Computed values

## ordered Cd0.6Zn0.4S0.6Se0.4 (11-20) (R3m), slab thickness = 6.1 Å
AM05 results
computed direct gap Eg,dir: 2.066 eV

## In2SeS (P63mc), sheet, 1 layer
HSE06@PBE results
computed direct gap Eg,dir: 2.533 eV

## bismuth sulphide (Bi2S3) (R-3m), ultrathin sheet, 2-layer
HSE06@PBE results
computed direct gap Eg,dir: 1.267 eV
measured: Bi2S3 (Pnma): smallest direct gap 1.7 eV (electrodeposited film)

## Hg2P3Cl (C2/c)
GGA-PBEsol results
computed direct gap Eg,dir: 1.596 eV

## InGa2Se2S (Cm), ultrathin sheet, 2-layer
PBE0@PBE results
computed direct gap Eg,dir: 2.851 eV

## titanium(IV) oxide (TiO2) (Pnma)
GGA-PBEsol results
computed direct gap Eg,dir: 3.326 eV
measured: TiO2 (anatase, I41/amd): smallest direct gap 3.98 eV (experiment quoted from earlier work)

## NaSnN (P6_3mc)
HSE results
computed direct gap Eg,dir: 2.267 eV

## ordered Ge0.5Si0.5O2 (010) (Pc), slab thickness = 21.2 Å
PBE0@PBE results
computed direct gap Eg,dir: 5.658 eV